Computed values

Formula; Space group; System; Method; Remark; Result; experiment
Ti2Fe2Rh2GaAl; P-4m2; -; HSE06; -; "Hill shear modulus 145.8 GPa; VRH Young's modulus 357.2 GPa; elastic tensor component C11 416.1 GPa; elastic tensor component C12 103.4 GPa; elastic tensor component C13 129.1 GPa; elastic tensor component C33 390.9 GPa"; -
NbPdAg; #107; -; MACE-MPA-0 (machine-learned potential); -; volume per atom 17 Å³ per atom; -
RuPtCuAl3; Pmm2; -; PET-OMat-S (machine-learned potential); without LO-TO splitting; highest phonon wavenumber at q = 0 (without LO–TO splitting) 400 1/cm; -
Rh₅Ag; #65; -; AM05; doubtful: it includes the strain energy of another functional's geometry; E_f 0.2 eV/atom; -
TaW2Al; Fm-3m; -; PET-OMat-S (machine-learned potential); -; lowest zone-centre optic mode frequency (negative when imaginary) 90.49 1/cm; -
Co₇PdNi₂; #156; -; PBEsol; -; "near-Fermi-level density of states (DOS, window half-width ≈ 0.2 eV) 0.914 states/eV per atom; spin polarization near E_F -64.48 %; largest atomic spin magnetic moment 1.720 μ_B"; -
AgLaPt₂Al₂; #164; -; HSE06; -; theoretical energy gap 0.0 eV; -
FrCsNaSb; P-3m1; -; PBEsol; -; volume per atom 45 Å³ per atom; -
MgScAlTe₄; #82; +0.5% [110] uniaxial strain; GLLB-SC; -; m_e* 0.56 m_0; -
MgNi₂; #62; -; PBEsol; -; "near-Fermi-level density of states (DOS, window half-width ≈ 0.4 eV) 1.045 states/eV per atom; Hill shear modulus 59.42 GPa; VRH Young's modulus 154.5 GPa; Voigt-Reuss-Hill Poisson ratio ν_VRH 0.300; v_L (polycrystal) 5.701 km s⁻¹; transverse acoustic velocity v_T in polycrystalline form 3.047 km s⁻¹"; -
WOI₃; #12; -; r2SCAN+rVV10; -; "ρ_calc 6.465 g/cm3; average nearest-neighbour interatomic distance 2.380 Å; length of lattice vector a 14.35 Å; cell length b 3.794 Å; length of lattice vector c 12.37 Å; cell angle beta (conventional cell) 117.6 °"; -
Ni₃In; #194; -; mBEEF; doubtful; E_f -0.1 eV/atom; formation enthalpy -46.93 kJ/mol (298.15 K, experimental value quoted from Schmid)
YCrFeCoC; Pmmm; -4.5% biaxial strain in the (001) plane; PBEsol; -; magnetic moment 0.3 μ_B/atom; -
La₂YScO₆; #187; -; PBEsol; -; m_e* 0.53 m_0; -
Li2TiF6; P42/mnm; -; r2SCAN; -; theoretical E_g (direct) 5.051 eV; -
PbFCl-type bismuth oxybromide; -; -4.5% equibiaxial strain in (001); MN15; -; "strong-absorption onset (α = 10 μm⁻¹) 6.179 eV; reflectivity at 589 nm 15.00 %; optical constant n at 589 nm 2.264; k at 589 nm 0.000; optical constant n at 193 nm 3.825; k at 193 nm 0.657"; BiOBr (layered BiOBr, P4/nmm): refractive index 2.2 (nanostructure, at 1550 nm, in the basal plane, spectral ellipsometry)